* (101̄0)-oriented Ag₃Ca₃AsSb₂ surface (space group P6̄2m), t_film = 19.0 Å: r2SCAN work function 3.1 eV
* (1 0 1)-oriented Cu₈CaAs₄ surface (space group I4/m), t_film = 10.7 Å: HSE06 (remark: doubtful: it includes the strain energy of another functional's geometry) specific surface energy 1.0 J m⁻²
* CoPdSb₄ (space group P2₁/c): r2SCAN average nearest-neighbor distance around Co (CN = 6) 2.552 Å
* ZrSe2 (space group Pca21), (100) surface, 6.7 Å film: r2SCAN calculated minimum direct energy gap 1.217 eV [measured: bulk ZrSe2 (P-3m1): smallest direct gap = 1.61 eV]